{"compound": "Pd8SeS", "space_group": "P-4", "system": "+1.6% uniaxial strain along [100]", "method": "WC", "DOS within ~0.2 eV of EF [states/eV per atom]": 0.519}
{"compound": "Ga7Ti", "space_group": "No. 225", "system": "(001) biaxial strain, ε = +1%", "method": "LDA", "DOS within ~0.2 eV of EF [states/eV per atom]": 0.547}
{"compound": "LiS", "space_group": "P63/mmc", "system": "+3% biaxial strain in the (0001) plane", "method": "PET-OMat-S (machine-learned potential)", "mean atomic volume [A^3/atom]": 17.3}
{"compound": "Y3MgLi2S6", "space_group": "No. 12", "system": "under +2.25% shear between [001] and [010]", "method": "rMS-RPBEl", "DOS within ~0.4 eV of EF [states/eV per atom]": 0.228}
{"compound": "Zr2TiC2", "space_group": "No. 71", "system": "(001) biaxial strain, ε = +3%", "method": "r2SCAN", "DOS within ~0.2 eV of EF [states/eV per atom]": 0.518, "E_strain [meV per atom]": 32.19, "⟨σ∥⟩ (tension positive) [GPa]": 11.28}
{"compound": "C54 titanium digermanide", "system": "(010) biaxial strain, ε = +0.5%", "method": "rVV10+SOC", "mean atomic volume [A^3/atom]": 16.7, "expt.": "unstrained TiGe2 (Fddd): volume = 15.97 Å³/atom (diffraction)"}
{"compound": "Ga3Pt5", "space_group": "No. 55", "system": "[001] axis strained uniaxially by -3%", "method": "rMS-RPBEl", "calculated bandgap energy [eV]": 0.00}
{"compound": "Ir3Si4", "space_group": "R-3m", "method": "r2SCAN", "DOS within ~0.2 eV of EF [states/eV per atom]": 0.263}
{"compound": "Ni3Co5", "space_group": "No. 65", "system": "[100] axis strained uniaxially by +1.5%", "method": "r2SCAN", "DOS within ~0.2 eV of EF [states/eV per atom]": 0.857, "DOS spin polarization near EF [%]": -69.85, "maximum site-projected spin moment [μB]": 1.938, "E_strain [meV per atom]": 0.392, "uniaxial stress σ (positive in tension) [GPa]": 1.048}
{"compound": "ScMnGe", "space_group": "P4/nmm", "method": "optPBE-vdW", "formation energy from the elements [eV/atom]": -0.56}
{"compound": "WMoGe4", "space_group": "No. 65", "system": "at 12 GPa", "method": "TM", "DOS within ~0.2 eV of EF [states/eV per atom]": 0.179}
{"compound": "β-krypton difluoride", "space_group": "No. 136", "system": "at 2 GPa", "method": "rev-vdW-DF2", "hole eff. mass (directional harmonic avg.) [m_0]": 1.827}
{"compound": "TiNi6Si", "space_group": "P4/mmm", "method": "BLYP", "DOS within ~0.2 eV of EF [states/eV per atom]": 0.408}
{"compound": "Ni8MoV", "space_group": "No. 83", "method": "r2SCAN", "DOS within ~0.2 eV of EF [states/eV per atom]": 1.114}
{"compound": "Au3Pt5", "space_group": "No. 166", "method": "PBEsol", "density ρ [g/cm³]": 20.73, "average nearest-neighbour interatomic distance [angstrom]": 2.803, "lattice parameter a [angstrom]": 5.605, "cell parameter along the c axis [angstrom]": 13.83, "average of the 12 shortest interatomic distances from the Au site [angstrom]": 2.809}
{"compound": "VSn2", "space_group": "I4/mcm", "method": "PBEsol+DMFT", "largest lasting magnetic moment of any d shell in the paramagnetic regime [μB]": 0.603, "largest instantaneous d-electron local moment [μB]": 2.007, "mass enhancement m*/m": 1.542}